HSE06 run on Sr₂MgTeO₆ (C2/m) finished: calculated Eg = 4.64 eV
HSE06 run on Cu₂HgGeSe₃S (Cm) finished: calculated Eg = 0.68 eV
HSE06 run on Zn2Al2S5 (P21) finished: calculated Eg = 4.23 eV
HSE06 run on wurtz-stannite Ag₂CdSiS₄ finished: calculated Eg = 2.21 eV; vs lab value: band gap = 2.56 eV (powder, diffuse reflectance)
HSE06 run on K₂CuTaSe₄ (Fddd) finished: calculated Eg = 2.90 eV
HSE06 run on ErSiO (P3̄m1) (remark: 4f levels left out) finished: calculated Eg = 0.00 eV
r²SCAN+rVV10 run on Tl₂ZnSnS₄ (I4̄2m) finished: calculated Eg = 1.01 eV
r²SCANh run on Li7TaO6 (R3) finished: calculated Eg = 5.94 eV
r²SCAN run on Sc₄HfN₅ (Immm) finished: calculated Eg = 0.00 eV
HSE06 run on Gd₂SiI₂ (P3̄m1) finished: calculated Eg = 0.49 eV
r²SCAN run on AlB₂ (P6/mmm) finished: calculated Eg = 0.00 eV
HSE06 run on Na₂HgO₂ (I4/mmm) finished: calculated Eg = 2.95 eV
DD-RSH-CAM with spin-orbit coupling run on chalcopyrite CuBS₂ finished: calculated Eg = 3.08 eV; vs lab value: optical gap = 3.61 eV (at an unstated temperature, by diffuse reflectance, on a powder)
PBE0 run on ZnHfO₃ (R3̄c) finished: calculated Eg = 5.94 eV
r²SCAN+rVV10 run on Ta₇W (R3̄m) finished: calculated Eg = 0.00 eV
HSE06 with spin-orbit coupling run on ordered SnTe₀.₅S₀.₅ (P2₁/m) finished: calculated Eg = 0.70 eV
r²SCAN run on NaLi₂La₇Fe₂O₁₆ (Cm) finished: calculated Eg = 1.49 eV
G0W0 with spin-orbit coupling run on LuAgTe₂ (P3m1) finished: calculated Eg = 1.86 eV
DD-r²SCANH with spin-orbit coupling run on hexagonal La₂O₃ (P3̄m1) finished: calculated Eg = 6.04 eV; vs lab value: band gap = 5.4 eV (single crystal, optical absorption edge)
an optimally tuned hybrid with spin-orbit coupling run on Mg2HgF6 (P-31m) finished: calculated Eg = 7.83 eV
r²SCAN run on TiRu₃C (Pm3̄m) finished: calculated Eg = 0.00 eV
HSE06 run on Ba₃W₂O₉ (R3̄c) finished: calculated Eg = 5.02 eV
r²SCAN+rVV10 run on K₂PbO₃ (Cmc2₁) finished: calculated Eg = 1.82 eV
HSE06 run on Ge2MoO5 (P21/c) finished: calculated Eg = 2.41 eV